DFT results

Compound; Symmetry; Case; Functional; Remark; Calculated minimum direct band gap [eV]; experiment
ordered Sn0.5Si0.5O2; P2; +2% uniaxial strain along [010], other dimensions held; mBJ; -; 4.324; -
CuAu-ordered In0.5Ga0.5P; -; -; revPBE; -; 0.858; In0.5Ga0.5P (alloy, F-43m): band gap = 1.9 eV (298 K, direct, random alloy (disordered Ga/In))
alpha-trisilicon tetranitride; -; -; DFT-PBE; -; 4.680; optical gap = 5.6 eV (powder, diffuse reflectance edge)
ordered GaSb0.5As0.5; Pmm2; +2% biaxial strain in the (001) plane; HSE06+D3(BJ); doubtful: the step to a band edge, which was taken from another method's bands, may not hold here; 0.215; unstrained GaSb0.5As0.5 (alloy, F-43m): band gap = 0.81 eV
Ba4Cu2O3Se3; Cm; on the lattice of Ba4Cu2O3S3; HSEsol; -; 0.972; -
ordered LiCl0.75Br0.25; Cmmm; -2% uniaxial strain along [100]; HSE06@PBE; -; 6.680; -
SnGe2N4; Pm; -0.75% uniaxial strain along [100]; DFT-PBE; -; 0.880; -
ordered W0.5Mo0.5O3; -; free-standing 2D crystal, -1.2% uniaxial strain along a shortest lattice vector; DFT (r2SCAN); -; 2.694; -
SnWO5; Pmn2_1; at 3 GPa; PBE0@PBE; -; 3.619; -
Cu4SiCO6; C2; -; HSE03; -; 2.761; -
Cd3Be3SSe5; P3m1; -4.5% biaxial strain in the (0001) plane; DFT (r2SCAN); -; 0.744; -
Al3As2Sb; I-4m2; -0.75% uniaxial strain along [001]; HSE06@PBE; -; 1.898; -
ordered HfGe0.5Si0.5O4; Cmmm; -; PBE0@PBE; -; 4.208; -
cadmium indium oxide; Fd-3m; on the lattice of ZnIn2O4; HSEsol; -; 2.728; -
wurtzite MgTe; P63mc; -; HSE06@PBE; -; 3.276; band gap = 3.49 eV (β, wurtzite, direct)
GeSi11; P3m1; -; DFT (r2SCAN); -; 1.247; -